DFT results

[PBEsol] monoclinic Zn2SSe (space group Cm): a-axis lattice constant = 14.39 Å, lattice constant b = 3.878 Å, length of lattice vector c = 6.714 Å, theoretical density = 4.844 g/cm3, average distance from each atom to its closest neighbor = 2.352 Å, angle between the a and c axes of the conventional cell = 117.8 °
[PET-OMat-S (machine-learned potential)] rhombohedral ZnSiCS (space group R3m): bulk modulus B0 = 125 GPa
[PBEsol] rhombohedral CdHgSSe (space group R3m), neutral Cd vacancy defect (v_Cd), 28-atom simulation cell, with respect to the elemental phases: defect formation enthalpy ΔHf = 3.16 eV
[SCAN] monoclinic In3PAsSb (010) surface (space group Cm), d_slab = 4.4 Å: electron affinity χ = 3.59 eV
[r2SCAN] Fe3Co2Pt (space group P2/m), Ni substituting for Co (14-fold site), 25% Ni: near-Fermi-level density of states (DOS, window half-width ≈ 0.4 eV) = 0.598 states/eV per atom, degree of spin polarisation around EF = -57.09 %, net magnetic moment of the simulation cell (spin only) = 24.46 μ_B, largest local spin magnetic moment μ_spin = 3.082 μ_B
[PBEsol] PtTe2 (space group P-3m1) (remark: doubtful: it includes the strain energy of another functional's geometry): ΔHf = -0.28 eV atom⁻¹; vs expt.: formation enthalpy -81 kJ/mol (powder, 298.15 K, calorimetry)
[revTPSS] ilmenite-type magnesium metastannate (0001) surface, d_slab = 18.8 Å: electron affinity χ = 3.15 eV
[PBE] YSc2InN4 (space group I-4m2), S substituting for N (next to 1 In, 3 Sc and 2 Y), 1 in 16: a-axis lattice constant = 4.736 Å, length of lattice vector c = 9.419 Å, mean distance between the dopant and its 6 nearest neighbours = 2.516 Å, change in average atomic volume = 3.524 %
[PBEsol] trigonal Ti2VFe3 (space group P-3m1) (remark: doubtful): near-Fermi-level density of states (DOS, window half-width ≈ 0.4 eV) = 0.788 states/eV per atom, degree of spin polarisation around EF = 29.28 %
[LDA] rhombohedral SnSiC2 (11-20) surface (space group R3m), d_slab = 10.0 Å: electron affinity χ = 4.90 eV
[r2SCAN] InGa4PAs4 (space group Cm) (remark: doubtful: it includes the strain energy of another functional's geometry): ΔHf = -0.43 eV atom⁻¹
[PBE0@PBE] ilmenite cadmium metastannate (11-20) surface (space group R-3), d_slab = 5.5 Å: ionization potential = 8.27 eV
[PW91] rhombohedral Cd4HgTe5 (11-20) surface (space group R3m), d_slab = 9.2 Å: electron affinity χ = 3.69 eV
[PBE] hexagonal Sc3NTe3 (space group P-62m), C on the N site (C_N), 1 in every 4 substituted (remark: doubtful: it includes the strain energy of another functional's geometry): ΔE_sub = 3.37 eV
[r2SCAN] SiSn (space group Cm), (010) surface, 4.2 Å film, hydrogen-capped: theoretical electronic band gap = 2.04 eV
[r²SCAN+rVV10] trigonal AgSb2AlSe5 (space group P3m1), 2D sheet, 2-layer stack: near-Fermi-level density of states (DOS, window half-width ≈ 0.2 eV) = 0.211 states/eV per atom
[PBEsol] trigonal Ga2Al4PAs5 (space group P3m1), Be on the Al site (Be_Al) (site 1 of 4), with 25% beryllium: a-axis lattice constant = 3.932 Å, length of lattice vector c = 19.14 Å, mean distance between the dopant and its 4 nearest neighbours = 2.299 Å, change in average atomic volume = -4.721 %
[PBEsol+D3(BJ)] cubic ZnCd3S4 (space group P-43m): bulk modulus B0 = 68 GPa
[r2SCAN] B33 ZrNi (space group Cmcm), (010) surface, 4.9 Å film: near-Fermi-level density of states (DOS, window half-width ≈ 0.2 eV) = 0.927 states/eV per atom
[PBEsol] orthorhombic lanthanum diantimonide (LaSb2) (space group Cmce), (110) surface plane, d_slab = 4.5 Å (remark: doubtful): near-Fermi-level density of states (DOS, window half-width ≈ 0.2 eV) = 0.268 states/eV per atom
[vdW-DF-cx] orthorhombic TaNbN2 (110) surface (space group Cmc21), d_slab = 8.2 Å (remark: doubtful: the gap is so narrow that the bands may be crossed or inverted): theoretical smallest valence-to-conduction band gap at the same k-point = 0.085 eV
[LDA] trigonal Ge2Sc2Te5 (space group P-3m1): volume = 27.1 Å³ per atom
[r2SCAN] orthorhombic In3GaP4 (space group Amm2), Se on the P site (Se_P) (next to 2 Ga and 2 In), with 6.25% selenium: a-axis lattice constant = 4.134 Å, lattice constant b = 8.222 Å, length of lattice vector c = 11.66 Å, mean distance between the dopant and its 4 nearest neighbours = 2.687 Å, change in average atomic volume = 1.799 %
[PBEsol] tetragonal V2MnFe (110) surface (space group P4/mmm), d_slab = 4.0 Å: surface energy γ = 2.93 J/m2
[PBEsol] hexagonal MoFe3 (0001) surface (space group P63/mmc), d_slab = 6.1 Å: magnetization M = 0.86 Bohr magnetons per atom
[optB86b-vdW] β-Sn (space group I41/amd), (100) surface, 14.6 Å film: vacuum work function = 4.28 eV; vs expt.: work function 4.4 eV ((100) face)
[PBEsol] monoclinic InGaPSb (space group Pm), Pb on the In site (Pb_In) (site 1 of 2), 1 in every 8 substituted (remark: doubtful): ΔE_sub = 0.87 eV
[rev-vdW-DF2] WS2 (space group P63/mmc), sheet, 1 layer: ionization potential = 5.89 eV; vs expt.: WS2 (R3m): ionisation energy 5.74 eV (film, 1 layer)
[PBEsol] ScAl (space group R-3m), neutral H interstitial, under +4.5% of biaxial strain in the (111) plane, 32-atom cell: greatest distance moved by any host atom = 0.340 Å
[PBE] triclinic Ge4Si (space group P-1), neutral antisite Si on the Ge sublattice (Si_Ge) (site 4 of 4), 30-site supercell, μ_Ge at the Ge-rich limit: defect formation enthalpy ΔHf = -0.03 eV
[PBEsol] hexagonal LaCuSi (space group P63/mmc), Zn on the Si site (Zn_Si), 1 in every 8 substituted: near-Fermi-level density of states (DOS, window half-width ≈ 0.4 eV) = 0.710 states/eV per atom
[LDA] hexagonal CaNi2Si (10-10) surface (space group P63/mmc), d_slab = 3.4 Å (remark: doubtful: it includes the strain energy of another functional's geometry): surface energy γ = 1.99 J/m2